With HSE06@PBE, we obtain for InGaSSe (P-6m2) (-2% biaxial strain in the (0001) plane) a calculated minimum direct band gap of 1.755 eV.
Calculations on orthorhombic tridymite (SiO₂) (C222₁) (+2% biaxial strain in the (001) plane) with PW91 yield a calculated minimum direct band gap of 5.621 eV. When unstrained SiO2 (P42/mnm) is measured, the optical gap is 8.75 eV (single crystal, 290 K, optical absorption threshold).
With PBE0, we obtain for tetragonal Ga₃As₂P (I4̄m2) a calculated minimum direct band gap of 2.076 eV.
With HSE06@PBE, we obtain for AsB3O6 (C2) (+2% uniaxial strain along [001]) a calculated minimum direct band gap of 6.348 eV.
Calculations on rhombohedral ZnCdTe₂ (R3m) (-4.5% biaxial strain in the (0001) plane, other dimensions held) with HSE06@PBE yield a calculated minimum direct band gap of 1.775 eV.
With PBE0@PBE, we obtain for tetragonal SrHfO3 (I4/mcm) a calculated minimum direct band gap of 6.603 eV. Measurements on SrHfO3 (Pnma) find a band gap of 6.1 eV (film, spectroscopic ellipsometry).
With mBJ, we obtain for monoclinic MoW₂S₃Se₃ (Cm) (+1.6% biaxial strain in the (001) plane) a calculated minimum direct band gap of 1.551 eV.
With DFT-HSE06, we obtain for cubic TiZrBa₂O₆ (Fm3̄m) a calculated minimum direct band gap of 3.804 eV.